Computed values

hexagonal Co3LuB2 (P6/mmm, #191)
functional: optB86b-vdW
volume: 10.5 Å³ per atom
lab value: volume = 10.77 Å³/atom (diffraction)

pyrite FeS2 (Pa-3)
functional: r2SCAN+rVV10
static dielectric constant: 18.6
lab value: static permittivity = 26.31 (infrared reflectivity oscillator fit)

Hg7InS6Cl5 (P-1), on the r2SCAN+rVV10 structure
functional: GLLB-SC
computed least direct gap: 2.80 eV

Tl-2212 (Tl2212)
functional: optB86b-vdW
spin moment of Cu: 0.00 μB

ZnCo2O4 (Fd-3m)
functional: rev-vdW-DF2
formation energy: -1.37 eV per atom

tetragonal BiOBr (P4/nmm)
functional: HSE06+D3
remark: the highest polar mode's
TO phonon at Γ: 485 cm⁻¹

cubic gadolinium hexaboride (Pm-3m, #221)
functional: AM05
formation energy: -0.45 eV per atom

rhombohedral trinickel tellurate (R3, #146)
functional: optB88-vdW
volume: 10.6 Å³ per atom
lab value: volume = 10.37 Å³/atom (292 K, diffraction)

BaB6 (Pm-3m)
functional: B3LYP
volume: 11.2 Å³ per atom
lab value: volume = 11.11 Å³/atom (diffraction)

chalcocyanite (copper sulphate)
functional: HSEsol
remark: in its own antiferromagnetic order
magnetic moment: 0.00 μB per atom

orthorhombic KV2O13I3 (Ima2, #46)
functional: PBE+U
volume: 16.0 Å³ per atom
lab value: volume = 15.30 Å³/atom (293 K, diffraction)

lacunar spinel Mo4GaS8 (F-43m, #216)
functional: RPBE
formation energy: -0.69 eV per atom

AlTi2C MAX phase
functional: DFT-PBEsol
volume: 13.6 Å³ per atom

rock-salt CsH (Fm-3m)
functional: revPBE
lattice constant a: 6.612 Å
lab value: a = 6.38 Å (NaCl type (B1))

monoclinic strontium magnesium tetrafluoride (P21, #4), at the r²SCAN equilibrium geometry
functional: LC-ωPBE
computed band gap: 14.80 eV

cubic Ag7AsS6 (P213, #198)
functional: DFT-PBEsol
formation energy: -0.07 eV per atom
lab value: formation enthalpy = -201 kJ/mol (by electromotive force measurements)

scheelite strontium tungsten oxide (I41/a, #88)
functional: BEEF-vdW
remark: without LO-TO splitting
highest zone-center phonon: 898 cm⁻¹
lab value: highest zone-centre phonon = 921 cm⁻¹ (room-temperature Raman scattering)

K4Nb6O17 (Pna21)
functional: DFT-PBEsol
formation energy: -2.64 eV per atom

cubic trivanadium silicide
functional: DFT (r2SCAN)
lattice constant a: 4.686 Å
lab value: a = 4.722 Å (A15, with 0.25% Fe, Mn)

double perovskite Cs2NaFeCl6 (Fm-3m)
functional: DFT-PBE
remark: the highest polar mode's
TO phonon at Γ: 219 cm⁻¹

scheelite-type PbWO4 (I41/a)
functional: vdW-DF-cx
volume: 14.9 Å³ per atom
lab value: volume = 14.91 Å³/atom (1 K, diffraction)

D8₈ Mn5Si3
functional: HSE06+D3
magnetic moment: 1.93 μB per atom

cubic disodium molybdate
functional: revPBE+D3
remark: of the electrons alone, at long wavelengths
refractive index: 1.69
birefringence: 0.000
lab value: refractive index = 1.714

tetragonal CoLaGe3 (I4mm, #107)
functional: DFT (r2SCAN)
longitudinal speed of sound: 4.92 km/s
transverse speed of sound: 2.82 km/s
Debye temperature: 352 K

zircon (ZrSiO4)
functional: r2SCAN0
elastic constant C33: 514 GPa
elastic constant C44: 117 GPa
elastic constant C66: 51.0 GPa
lab value: C33 = 490 GPa (ultrasonic pulse superposition and phase comparison), C44 = 113.5 GPa (zircon, 293 K, resonant ultrasound spectroscopy), C66 = 48.5 GPa (ultrasonic pulse superposition and phase comparison)

monoclinic niobium triselenide (P21/m, #11)
functional: vdW-DF3-opt2
volume: 21.5 Å³ per atom
lab value: volume = 21.39 Å³/atom (diffraction)

tetragonal Ta2Mn3O8 (I41/a, #88)
functional: DFT-PBE
formation energy: -2.15 eV per atom

orthorhombic ZnEr2BaO5 (Pnma, #62)
functional: revPBE+D3
lattice constant a: 12.247 Å
lattice constant b: 5.677 Å
lattice constant c: 7.021 Å
lab value: a = 7.045, b = 12.298, c = 5.694 Å (orthorhombic green phase (BaY2CuO5 type), (Pbnm setting, x-ray powder Rietveld refinement, on the paper's own axes)

Cs2SnP2Se6 (P21/c)
functional: r2SCAN+rVV10
cohesive energy: 3.29 eV per atom

tetragonal Au2Er (I4/mmm, #139)
functional: LAK
volume: 21.6 Å³ per atom
lab value: volume = 19.94 Å³/atom (diffraction)

orthorhombic sodium fluoborate
functional: revPBE
formation energy: -2.87 eV per atom
lab value: formation enthalpy = -1844.7 kJ/mol, or -3.1865 eV/atom (298 K)

AlB2-type magnesium diboride
functional: optB86b-vdW
isotropic shear modulus: 120 GPa
isotropic Young's modulus: 284 GPa
isotropic Poisson's ratio: 0.182
elastic constant C11: 424 GPa
elastic constant C12: 57.2 GPa
elastic constant C13: 37.0 GPa
lab value: shear modulus = 115.6 GPa (polycrystal, 295 K, resonant ultrasound spectroscopy), Young's modulus = 385 GPa (single crystal, 60 mN load, inclusion grains in sintered sample, nanoindentation), Poisson's ratio = 0.183 (ceramic, resonant ultrasound spectroscopy)